Simulation summary

We ran DFT-PBEsol on MnPtNi6 (P4/mmm, tetragonal) and found that its density of states within about 0.2 eV of the Fermi energy is 1.564 states/eV per atom, its spin polarization around the Fermi energy is -32.09 % and its largest on-site spin moment is 3.098 μB.
We ran DFT (LDA) on HgSiSb2 (R3m) and found that its density of states within about 0.2 eV of the Fermi energy is 0.259 states/eV per atom and its average Fermi velocity is 9.189 10⁵ m/s.
When Mn3Ni3SbP2 (P-6, hexagonal) (constrained to the Mn3Ni3AsP2 lattice) is calculated with DFT-PBE, the density of states within about 0.2 eV of the Fermi energy is 0.618 states/eV per atom, the spin polarization around the Fermi energy is -60.45 % and the largest on-site spin moment is 2.209 μB.
We ran DFT-r2SCAN on Hf2Mo2CN (Cmmm, orthorhombic) ((010)-plane biaxial strain: +3%) and found that its density of states within about 0.2 eV of the Fermi energy is 0.622 states/eV per atom.
We ran DFT (LDA) on TaMoSe3Te (P3m1, trigonal) and found that its density of states within about 0.2 eV of the Fermi energy is 0.453 states/eV per atom.
We ran AM05 on Ti3VSi2Ge2 (Pmmm, orthorhombic) (at 8 GPa) and found that its density of states within about 0.2 eV of the Fermi energy is 0.642 states/eV per atom.
When Ge2Si3C3Sn2 (R3m, rhombohedral) ((0001)-plane biaxial strain: -1%) is calculated with DFT (LDA) (remark: doubtful: the k-mesh, or the interpolation on it, may be too coarse), the density of states within about 0.2 eV of the Fermi energy is 0.090 states/eV per atom.
When CoSe (P6_3/mmc, hexagonal) (at 2 GPa) is calculated with DFT-PBE, the density of states within about 0.2 eV of the Fermi energy is 0.976 states/eV per atom and the average Fermi velocity is 3.097 10⁵ m/s.
We ran rSCAN on ordered PdGe0.5Si0.5 (P2_1/m, monoclinic) (under +3% shear between [001] and [100]) and found that its density of states within about 0.2 eV of the Fermi energy is 0.280 states/eV per atom.
We ran DFT-PBE on NiSi (Pmmn, orthorhombic) (under uniaxial strain of +2.4% in the [010] direction) and found that its density of states within about 0.2 eV of the Fermi energy is 0.284 states/eV per atom, its average Fermi velocity is 5.596 10⁵ m/s, its E_strained − E_unstrained is 1.161 meV/atom and its tension-positive uniaxial stress is 1.496 GPa.
When SrAuMnAs2 (I-4m2, tetragonal) is calculated with DFT-PBEsol, the density of states within about 0.2 eV of the Fermi energy is 0.273 states/eV per atom, the spin polarization around the Fermi energy is 48.13 % and the largest on-site spin moment is 3.673 μB.
We ran PW91 on layered LiNiO2 (R-3m, rhombohedral) (under biaxial strain of +1.5% in the (0001) plane, other dimensions fixed) (remark: doubtful: the average over energy may be far from the value at the Fermi level itself, and can even change the other way) and found that its density of states within about 0.2 eV of the Fermi energy is 0.592 states/eV per atom.
When Ge2InSbTe5 (P3m1) is calculated with DFT (LDA), the density of states within about 0.2 eV of the Fermi energy is 0.325 states/eV per atom.
When SrAl2Si2 (P-3m1) (at 1.5 GPa) is calculated with DFT-PBE, the density of states within about 0.2 eV of the Fermi energy is 0.133 states/eV per atom.
When Pt4AgAuIn2 (P4/mmm, tetragonal) is calculated with PW91, the density of states within about 0.2 eV of the Fermi energy is 0.188 states/eV per atom.
We ran DFT-PBEsol on Sn (Pm-3m, cubic) (remark: doubtful) and found that its density of states within about 0.2 eV of the Fermi energy is 0.572 states/eV per atom and its average Fermi velocity is 13.45 10⁵ m/s.
When unstrained Ni (Fm-3m) is measured, the ordered moment is 0.62 μB (for Ni, neutron scattering). We ran DFT-PBEsol on Ni (Fm-3m) (-1.5% uniaxial strain along [110]) and found that its density of states within about 0.2 eV of the Fermi energy is 1.610 states/eV per atom, its average Fermi velocity is 2.939 10⁵ m/s, its spin polarization around the Fermi energy is -79.12 %, its largest on-site spin moment is 0.691 μB, its E_strained − E_unstrained is 2.425 meV/atom and its tension-positive uniaxial stress is -4.958 GPa.
We ran DFT-PBE on MgAl2CGe (P3m1, trigonal) and found that its density of states within about 0.2 eV of the Fermi energy is 0.199 states/eV per atom.
When a two-dimensional crystal of Mo2NbS5Se is calculated with SCAN, the density of states within about 0.2 eV of the Fermi energy is 0.302 states/eV per atom.
We ran DFT (LDA) on Au3Sb (Pmm2, orthorhombic) and found that its density of states within about 0.2 eV of the Fermi energy is 0.306 states/eV per atom and its average Fermi velocity is 8.386 10⁵ m/s.
We ran DFT-PBE on ordered LaNiGa1.5Al0.5 (Amm2, orthorhombic) ((010)-plane biaxial strain: -3%) and found that its density of states within about 0.2 eV of the Fermi energy is 0.698 states/eV per atom, its E_strained − E_unstrained is 22.37 meV/atom and its average in-plane stress (σxx + σyy)/2 (tensile > 0) is -6.106 GPa.
When LuTbMn4 (F-43m) is calculated with DFT-PBEsol, the density of states within about 0.2 eV of the Fermi energy is 2.030 states/eV per atom, the spin polarization around the Fermi energy is -57.05 % and the largest on-site spin moment is 5.999 μB.
We ran DFT-PBE on ZrCo2 (Fd-3m, cubic) ((001)-plane biaxial strain: +0.5%) and found that its density of states within about 0.2 eV of the Fermi energy is 1.250 states/eV per atom.
We ran DFT (LDA) on FePtNi (P3m1) and found that its density of states within about 0.2 eV of the Fermi energy is 0.860 states/eV per atom, its average Fermi velocity is 4.023 10⁵ m/s, its spin polarization around the Fermi energy is -54.69 % and its largest on-site spin moment is 2.744 μB.
We ran DFT-PBEsol on a two-dimensional crystal of CrTe2 (remark: not the ground state) and found that its density of states within about 0.2 eV of the Fermi energy is 0.625 states/eV per atom, its spin polarization around the Fermi energy is 70.44 % and its largest on-site spin moment is 2.458 μB.
When SiC (P6_3/mmc, hexagonal) is calculated with DFT-PBE, the density of states within about 0.2 eV of the Fermi energy is 0.107 states/eV per atom.
When Li7Mg (P-6m2) is calculated with RPBE, the density of states within about 0.2 eV of the Fermi energy is 0.490 states/eV per atom.
When NbNiGe2Si2 (C2, monoclinic) is calculated with DFT-r2SCAN, the density of states within about 0.2 eV of the Fermi energy is 0.673 states/eV per atom.
When NiAs-type MoN (P6_3/mmc, hexagonal) (under uniaxial strain of +0.5% in the [0001] direction) is calculated with DFT-r2SCAN, the density of states within about 0.2 eV of the Fermi energy is 0.816 states/eV per atom and the average Fermi velocity is 3.562 10⁵ m/s.
We ran WC on Nb3B4 (Immm, orthorhombic) and found that its density of states within about 0.2 eV of the Fermi energy is 0.303 states/eV per atom.
When Sb2AsPF (C2/m, monoclinic) ((001)-plane biaxial strain: -1%) is calculated with PBE+D3(BJ), the density of states within about 0.2 eV of the Fermi energy is 0.163 states/eV per atom, the E_strained − E_unstrained is 1.244 meV/atom and the average in-plane stress (σxx + σyy)/2 (tensile > 0) is -0.884 GPa.
When NbVN2 (P3m1, trigonal) ((0001)-plane biaxial strain: -0.5%) is calculated with WC, the density of states within about 0.2 eV of the Fermi energy is 0.376 states/eV per atom.